tetragonal SiS2 (I-42d) (no spin) was studied in r²SCAN, where its density equals 2.28 g cm⁻³ and its cohesive energy per atom equals 4.26 eV/atom. Experimentally, SiS2 (Ibam) has a cohesive energy of 4.21 eV per atom (heats of formation). Experimentally, SiS2 (orthorhombic, Ibam) has a density of 2.04 g/cm³.
CaPbTe2 (R-3m) (no spin) was studied in r²SCAN+rVV10, where its formation energy equals -1.18 eV/atom.
NbAs2 (C2/m) was studied in r²SCAN, where its energy release (−ΔE) on reactive uptake of N2 equals 1.70 eV per molecule and its first-step gravimetric N2 capacity equals 5.8 %.
AgCuSe3 (C2/c) was studied in r²SCAN, where its volume per atom equals 22.6 A^3/atom.
Within HSE06, trigonal Cs3Sb2Br9 (P-3m1) is found to have a volume per atom of 40.1 A^3/atom. In the lab, it shows a volume of 37.80 Å³/atom (diffraction).
KCaCl3F18 (P3) was studied in HSE06, where its theoretical direct gap E_g^dir equals 4.76 eV.
Within PBEsol, ScB (R-3m) is found to have a net magnetization of 0.00 Bohr magnetons per atom.
Ga8Si (Pmna) was studied in r²SCAN, where its density equals 5.62 g cm⁻³, its E_compound − E_competing phases equals 30 meV per atom, its cohesive energy per atom equals 3.01 eV/atom and its DOS at the Fermi level equals 0.14 per eV per atom.
LuScVFe3 (Cmc21) was studied in r²SCAN, where its volume per atom equals 16.0 A^3/atom.
CuNiCoSnS4 (P2_1) was studied in r²SCAN+rVV10, where its density equals 5.39 g cm⁻³, its E_compound − E_competing phases equals 75 meV per atom, its cohesive energy per atom equals 4.16 eV/atom and its DOS at the Fermi level equals 0.26 per eV per atom.
Within evGW0 from r²SCAN, Ba6In4NOClF24 (Pm) is found to have a minimum direct band gap (evGW0) of 4.87 eV.
Within r²SCAN, Fe2SbTe (P-6m2) is found to have a density of 7.74 g cm⁻³, an E_compound − E_competing phases of 172 meV per atom, a cohesive energy per atom of 3.43 eV/atom and a DOS at the Fermi level of 0.63 per eV per atom.
Within r²SCAN, Cs2SiH6 (Fm-3m) is found to have a formation energy of -0.28 eV/atom.
Within r²SCAN+rVV10, Nb7S9 (R3) is found to have a density of 5.65 g cm⁻³, an E_compound − E_competing phases of 61 meV per atom, a cohesive energy per atom of 5.93 eV/atom and a DOS at the Fermi level of 0.26 per eV per atom.
Within r²SCAN+rVV10, PdGa2Se4 (P21/c) is found to have a net magnetization of 0.00 Bohr magnetons per atom.
Ti2Mn3Sb (P-3m1) was studied in revTPSS, where its theoretical electronic band gap equals 0.00 eV.